Calculated properties

| formula | symmetry | case | theory | remark | result | expt. |
|---|---|---|---|---|---|---|
| molybdenum diselenide (MoSe2) | - | free-standing 2D crystal | DFT (PBEsol) | doubtful | effective mass of electrons 0.54 m0 | - |
| Ca6As2Cl3Br3 | Pmmm | - | DFT (PBEsol) | - | cell volume per atom 28 Å³ per atom | - |
| NbWAs2P2 | Cm | - | PET-OMat-S (machine-learned potential) | - | formation energy -0.4 eV per atom | - |
| orthorhombic SnCu2P2Cl2 | Fmm2 | - | DFT (PBE) | - | cell volume per atom 23 Å³ per atom | - |
| LiNbO3-type FeInO3 | - | under biaxial strain of -1% in the (11-20) plane | DFT (r2SCAN) | not the ground state | cell volume per atom 11 Å³ per atom | unstrained FeInO3 (P63/mmc): volume = 11.67 Å³/atom (296 K, diffraction) |
| trigonal ordered W0.375Mo0.625N | P-3m1 | - | PW91 | doubtful: the cells may differ in a second way, such as a distortion that only some of them made, so their differences needn't come from the stated change | N(E) within ~0.4 eV of E_F 0.453 states/eV per atom | - |
| wurtzite aluminum antimonide | - | +2.4% equibiaxial strain in (0001), other strain components zero | DFT (PBE) | without LO-TO splitting | highest-frequency Γ mode without LO–TO splitting 298 1/cm | unstrained AlSb (F-43m): highest zone-centre phonon = 319 cm⁻¹ (infrared reststrahlen reflectivity) |
| trigonal Sn4Ge2SeTe5 | P3m1 | under biaxial strain of +1.5% in the (0001) plane | SevenNet-0 (machine-learned potential) | - | cell volume per atom 31 Å³ per atom | - |
| gallium(II) selenide (GaSe) | - | free-standing 2D crystal, uniaxial strain ε_xx = -0.8%, x ∥ shortest lattice vector | PET-MAD-S 1.6+D3(BJ) (machine-learned potential) | without LO-TO splitting | highest-frequency Γ mode without LO–TO splitting 304 1/cm | - |
| rock-salt MgS | Fm-3m | - | DFT (PBEsol) | - | hole conductivity effective mass (directional harmonic mean) 0.485 m0 | - |
| orthorhombic GaInAsP | Pmm2 | - | DFT (PBE) | - | formation energy -0.3 eV per atom | - |
| Li3Bi | P63/mmc | +0.8% uniaxial strain along [11-20] | mBJ | - | calculated min. direct gap 1.621 eV | - |
| orthorhombic MnZn2Te3 (manganese zinc telluride) | Imm2 | - | MACE-MPA-0 (machine-learned potential) | not the ground state | lowest q = 0 optical phonon frequency ν_opt (minus sign if imaginary) 52.40 1/cm | - |
| body-centered cubic titanium | - | - | DFT (PBEsol) | - | calculated density 4.820 g cm⁻³; average distance from each atom to its closest neighbor 2.777 Å; length of lattice vector a 3.207 Å; average Ti-site bond length (8 nearest neighbors) 2.777 Å | density = 4.35 g/cm³ (β, bcc, high-temperature phase), a = 3.3 Å (β (bcc)) |
| orthorhombic Mn2SnS4 (manganese tin sulfide) | Cmmm | - | DFT (PBE) | - | magnetization M 0.0 μB per atom | - |
| orthorhombic Ru-Co-Ni-Al compound RuCoNi2Al5 | Pmm2 | - | DFT (r2SCAN) | - | calculated energy band gap 0.0 eV | - |
| monoclinic ordered GeS0.5Se0.5 | P2_1/m | under biaxial strain of +3.6% in the (001) plane | HSE06@PBE | - | calculated energy band gap 1.6 eV | unstrained GeS0.5Se0.5 (alloy, Pnma): band gap = 1.38 eV (polarised absorption and photoreflectance) |
| trigonal MgZn2O3 (magnesium zinc oxide) | P3m1 | - | DFT (PBEsol) | - | length of lattice vector a 3.254 Å; c-axis length 15.52 Å; calculated density 4.737 g cm⁻³; average distance from each atom to its closest neighbor 1.973 Å | - |
| cubic Pt-Ag compound Pt7Ag | Fm-3m | - | PET-OMat-S (machine-learned potential) | - | polycrystalline longitudinal elastic wave velocity v_l 3.916 km s⁻¹; transverse sound velocity v_t of the polycrystalline aggregate 1.691 km s⁻¹; θ_D from the mean sound velocity 226.9 K | - |
| O3-Na3SbNi2O6 | - | - | DFT (r2SCAN) | - | maximum atom-resolved spin moment 1.660 μB | - |
| Hf2ZrS6 (hafnium zirconium sulfide) | - | free-standing 2D crystal, both in-plane lattice constants changed by +1.5% | DFT (PBE) | - | hole conductivity effective mass (directional harmonic mean) 0.265 m0 | - |
| AlB2N3 | P3m1 | at 4 GPa | rev-vdW-DF2 | - | N(E) within ~0.4 eV of E_F 0.282 states/eV per atom | - |
| orthorhombic Fe-Co-Pd-Ni compound FeCoPdNi | Pmmm | under biaxial strain of -1.5% in the (100) plane | DFT (PBEsol) | - | magnetization M 1.4 μB per atom | unstrained FeCoPdNi (alloy, Fm-3m): saturation moment per atom = 1.453 μB (50 K, isothermal magnetization) |
| orthorhombic Fe-Pt-Pd-Ni compound Fe2PtPd3Ni2 | Amm2 | - | PET-OMat-S (machine-learned potential) | without LO-TO splitting | highest-frequency Γ mode without LO–TO splitting 229 1/cm | - |